Calculated properties

tetragonal Pr2O2Te (space group I4/mmm, No. 139), substitutional Ca on the Pr site / the study of a defect (r2SCAN, against HSE06's band edges) / formation energy of the defect with the Fermi level at mid-gap, under growth conditions that favour it -0.23 eV
triclinic Mg7(HPO4)4(PO4)2 (space group P-1, No. 2) / DFT-r2SCAN / ΔHf -2.6 eV per atom
ZrPt (space group Pmma) / r2SCAN+rVV10 / ΔHf -1.0 eV per atom; vs expt.: ZrPt (Cmcm): formation enthalpy = -190 kJ/mol
hexagonal MoB2P4 (10-11) surface (space group P6_3/mmc, No. 194) / DFT-r2SCAN / E_surf 1.8 J/m2
tetragonal uranium scandium titanium silicide U2ScTiSi2 (space group P4/nmm, No. 129) / DFT-r2SCAN / density 9.34 g cm⁻³ / cohesion energy 5.33 eV per atom / electronic DOS g(EF) 0.62 per eV per atom
tetragonal iron nickel silicide Fe2Ni5Si (space group P4/mmm, No. 123) / DFT-r2SCAN / ΔHf -0.2 eV per atom
Ru(0001)-supported Pt3Sn with an applied strain of −1% at 200 °C / VASP (RPBE) / lowest exchange energy Eex with the second layer 1.08 eV / metal–CO stretching frequency for on-top CO 482 1/cm / C–O stretching frequency of atop CO 2067 1/cm / desorption temperature T_des 115 K / CO surface coverage 0.00 ML
vacant four-coordinate lattice site next to Sr in HfO2 at a chemical potential offset Δμ(O) = −1 eV / VASP (PBEsol, Makov-Payne) / thermal ionization energy of the first trapped electron 1.23 eV / relaxation energy of the first added electron 1.03 eV
Be3Te2Br2 (space group I-42d), Li on Be's site / r2SCAN+rVV10, against HSE06's band edges / dopant acceptor ionisation energy from the valence-band edge 0.69 eV / deepest defect energy level (above the VBM or below the CBM, whichever is closer) 0.69 eV
YCuOSe (space group P4/nmm), (102) surface / r2SCAN+rVV10 / valence band maximum below the vacuum level 4.0 eV
hexagonal HfPt5 intermetallic (space group P-62m, No. 189) / DFT-r2SCAN / theoretical band gap 0.0 eV
2H-MoS2 (space group P63/mmc) / DD-r2SCANH with spin-orbit coupling / Eg^dir − Eg (DD-r2SCANH) 0.62 eV
Ge: the Ge(001) surface with 3 O and 1 P added, structure 87425c / our DFT code (PBEsol) / E − E_initial -4.54 eV
trigonal lithium lanthanum antimonide Li3LaSb2 (space group P-3m1, No. 164) / DFT-r2SCAN / atomic volume 23 Å³ per atom
rhombohedral silver beryllium chloride Ag2BeCl4 (space group R-3, No. 148) / DFT-r2SCAN / atomic volume 26 Å³ per atom
Si: silicon with 1 H added and 2 Si removed, in charge state −1, structure 53a0e7 / our DFT code (PBEsol) / E − E_initial -1.20 eV
SiMe3(NCC(F)(F)F), 100 °C / B3LYP-D3(BJ) / transition state energy ETS on the oxide surface 0.64 eV / reaction energy E_rxn on the oxide substrate -0.80 eV
Heusler Au2CuAl / DFT-r2SCAN / magnetic moment per atom 0.0 μB/atom
magnesium-doped CuAlO2 with a dopant concentration of 10^19.3 cm⁻³, annealed at 410 °C after growth at 500 °C, an anion share of 0.62, a copper share of 1 and a hydrogen partial pressure of 10^−1 bar / our DFT code (r2SCAN) (remark: hydrogen from H2 or its compound with the anion, whichever gives it the lower chemical potential; an upper limit) / log10 of the compensating charge density in cm⁻³ 12
antifluorite Ir2P (100) surface / DFT-PBE / work function 5.1 eV
corundum-type In2O3 (space group R-3c, No. 167) / DFT-r2SCAN / atomic volume 13 Å³ per atom; vs expt.: volume = 12.61 Å³/atom (diffraction)
ferroelectric NaNO2 (110) surface / r2SCAN+rVV10 / valence band maximum below the vacuum level 5.9 eV
hexagonal Ni4SiP (space group P-6, No. 174) / DFT-r2SCAN / magnetic moment per atom 0.0 μB/atom
PdO2 (space group P-3m1) / rev-vdW-DF2 / atomic volume 12 Å³ per atom